* TlPrTe2 in R-3m, No. 166: r2SCAN+rVV10 E_f -1.26 eV atom⁻¹
* Ta4CoSi in Cmme, No. 67: r2SCAN E_f -0.40 eV atom⁻¹
* germanium(IV) sulfide in I-42d, No. 122: r2SCAN E_f -0.40 eV atom⁻¹; vs measured: GeS2 (phase not stated): formation enthalpy -125.4 kJ/mol (298 K)
* Ca2Sn2Te3Se in P21/m: r2SCAN+rVV10 E_f -1.16 eV atom⁻¹
* Gd2C in P-3m1: r2SCAN E_f -0.30 eV atom⁻¹
* trifluorosulfonium tetrafluoroborate in P-4, No. 81: HSE06+D3 E_f -2.29 eV atom⁻¹; vs measured: (SF3)(BF4) (phase not stated): formation enthalpy -2025 kJ/mol (298 K)
* Ti2AlO in P63/mmc, No. 194: r2SCAN E_f -1.60 eV atom⁻¹
* layered LCO: r2SCAN E_f -1.75 eV atom⁻¹; vs measured: formation enthalpy -678.1 kJ/mol (powder, 298 K, high-temperature oxide melt drop solution calorimetry)
* LuScPd4SnGe in P4/mmm, No. 123: r2SCAN E_f -0.83 eV atom⁻¹
* Sn4WO11 in P21/c, No. 14: r2SCAN E_f -1.95 eV atom⁻¹
* GaAl2Si2As3 in P63mc, No. 186: r2SCAN+rVV10 E_f -0.37 eV atom⁻¹
* Y11Fe12C18 in I-43m, No. 217: r2SCAN E_f -0.29 eV atom⁻¹
* Ba4SrFeSb2O12 in I4/mmm, No. 139: r2SCAN+U E_f -2.49 eV atom⁻¹
* La8Cu7O19 in P-1, No. 2: r2SCAN+U E_f -2.54 eV atom⁻¹
* Mg6MnS8 in Fm-3m, No. 225: r2SCAN E_f -1.48 eV atom⁻¹
* Li6Zn2In4Ga8Se12S5 in P-3m1, No. 164: r2SCAN+rVV10 E_f -0.87 eV atom⁻¹